First-principles data

AlSe (space group No. 8) by LDA => atomic volume 24.4 A^3/atom
Bi₂SnO₅ (space group No. 36) by r²SCAN => atomic volume 15.9 A^3/atom
InAl₄As₄Sb (space group No. 160), neutral In interstitial (Inᵢ), 40-atom supercell, elemental reference states by PET-OMat-S+D3(BJ) (machine-learned potential) => formation energy E_f 2.59 eV
Zr₃Ge₂SiN₈ (space group No. 44), neutral Si interstitial (Siᵢ), 28 atoms/cell by HSE (remark: doubtful: the cells may differ in a second way, such as a distortion that only some of them made, so their differences needn't come from the stated change) => calculated largest gap near E_F 1.462 eV, calculated HOMO-LUMO gap 1.462 eV
AuAl (space group P-6m2), Sn substituting for Al, 1 in 12 by PET-OMat-S (machine-learned potential) => substitutional energy 0.73 eV
MgScZr (space group No. 129) by GGA-PBEsol => bulk modulus K 59 GPa
Sr₄Au₂N (space group No. 139), neutral N vacancy (V_N), 35 atoms/cell by r²SCAN => density of states N(E) averaged over approximately E_F ± 0.4 eV 0.471 states/eV per atom
IrNiO₄ (space group No. 13), (001) surface, t_film = 5.0 Å by r²SCAN => average nearest-neighbor distance ⟨d_NN⟩ 1.851 Å, vertical distance between the film's topmost and bottommost nuclei 4.038 Å, smallest interatomic separation 1.804 Å
Rb₂VCl₃F (space group No. 71), (100) surface, t_film = 4.2 Å by MACE-MPA-0 (machine-learned potential) (remark: not the ground state) => surface energy 0.18 J/m2
Mg4Ag5Zn (space group P4/mmm), (110) surface, 9.2 Å film by vdW-DF-cx (remark: doubtful) => density of states N(E) averaged over approximately E_F ± 0.2 eV 0.353 states/eV per atom
Nb₃Ru (space group No. 63), (001) surface, t_film = 6.8 Å by GGA-PBEsol => density of states N(E) averaged over approximately E_F ± 0.2 eV 1.006 states/eV per atom
K₂Pd₂CoS₄ (space group No. 69) by r²SCAN => net magnetic moment μ 0.11 Bohr magnetons per atom
MnOF₂ (space group No. 14), (010) surface, t_film = 7.4 Å by r²SCAN => electron affinity (EA) 5.92 eV
ordered Mg₀.₂₅Zn₀.₇₅O (space group No. 9), neutral Zn interstitial (Znᵢ), 32 atoms/cell by DSH => calculated largest gap near E_F 2.588 eV, calculated HOMO-LUMO gap 2.588 eV; vs experiment: Mg0.25Zn0.75O (alloy, wurtzite, P63mc): band gap = 3.8 eV (film, 300 K, optical absorption)
Y₃Ag₂Al₇ (space group No. 12), Al-site Sn (Sn_Al) (6-fold site), 1 out of 21 by HSE (remark: doubtful: it includes the strain energy of another functional's geometry) => substitutional energy 0.38 eV
Au₃Ag₄Sn₂ (space group No. 12) by LDA => density of states N(E) averaged over approximately E_F ± 0.2 eV 0.336 states/eV per atom
ordered ZnSe₀.₅Te₀.₅ (space group No. 122), (110) surface, t_film = 14.5 Å by r²SCAN => ionization energy 5.66 eV
Sn₂GeSi₃N₈ (space group No. 12) by HSE => calculated largest gap near E_F 2.361 eV, calculated HOMO-LUMO gap 2.361 eV
CaRh₃Sn₂ (space group No. 183), Ca-site Ta (Ta_Ca), 1 out of 6 by GGA-PBEsol => substitutional energy 1.82 eV
HCrO2 (space group Cc), neutral H interstitial, 32-atom cell, from the pure elements by vdW-DF-C09 (remark: doubtful: it includes the strain energy of another functional's geometry) => formation energy E_f 1.77 eV
NpBr₃ (space group No. 176), (0001) surface, t_film = 6.5 Å by PBEsol+SOC (remark: doubtful) => vacuum work function 4.39 eV
ilmenite-type ZnGeO₃ (space group No. 148), Ge-site Rh (Rh_Ge), 1 out of 8 by GGA-PBEsol => calculated largest gap near E_F 1.412 eV, calculated HOMO-LUMO gap 0.000 eV
Ag₂Cr₃TaS₈ (space group No. 166), neutral Ag vacancy (V_Ag), 28 atoms/cell by HSE => net spin magnetic moment per cell 17.11 μ_B, maximum local spin moment 2.958 μ_B
VTaCSe2 (space group P3m1), sheet, 2 layers by r2SCAN+rVV10 (remark: doubtful) => vacuum work function 4.91 eV